Mg3 Se1 Te2 [No. 44], ε_biax = +1.5% in the (010) plane by CHGNet 0.3.0 (machine-learned potential) -> atomic volume 32.1 Å^3/atom
Cu1 Nd2 O4 [No. 139], +0.75% axial strain in the [001] direction by LDA -> atomic volume 12.4 Å^3/atom; vs measured: unstrained Cu1 Nd2 O4 (I4/mmm): volume = 13.45 Å³/atom (20 K, diffraction)
PbSiGe2 [P-4m2], -0.5% biaxial strain in the (001) plane by LDA -> atomic volume 24.4 Å^3/atom
Al3 Ga1 O6 [No. 146], P = 4 GPa by PET-OMAD-S+D3(BJ) (machine-learned potential) -> atomic volume 8.6 Å^3/atom
cubic GeTe [Fm-3m] by PBEsol -> atomic volume 25.8 Å^3/atom; vs measured: volume = 27.27 Å³/atom (diffraction)
Mo1 Pb1 S4 [No. 65] by PBEsol -> atomic volume 23.3 Å^3/atom
C5 Hf2 Zr3 [No. 166] by r2SCAN -> atomic volume 12.8 Å^3/atom
In1 Nb1 O6 Pb2 [No. 123] by AM05 -> atomic volume 13.8 Å^3/atom
8H-SiC by PBE -> atomic volume 10.5 Å^3/atom; vs measured: volume = 10.34 Å³/atom (8-layer polytype, diffraction)
C2 Nb1 Ta1 [No. 51] by PBE -> atomic volume 13.2 Å^3/atom
Cd1 Hg1 I4 [No. 115] by PBE+D3 -> atomic volume 41.5 Å^3/atom
Mo1 Si1 Ti1 [No. 189] by SevenNet-0 (machine-learned potential) -> atomic volume 15.2 Å^3/atom
Eu1 Ge1 N2 [No. 156] by PBEsol -> atomic volume 15.4 Å^3/atom
Co1 Fe1 [No. 166] by MACE-MPA-0 (machine-learned potential) -> atomic volume 11.6 Å^3/atom; vs measured: Co1 Fe1 (Pm-3m): volume = 11.66 Å³/atom (diffraction)
sinoite (Si2N2O), P = 8 GPa by LDA -> atomic volume 10.6 Å^3/atom; vs measured: Si2N2O (Cmc21) at ambient pressure: volume = 11.76 Å³/atom (diffraction)
C1 Cr1 N1 Ti1 [No. 8] by PBEsol -> atomic volume 9.0 Å^3/atom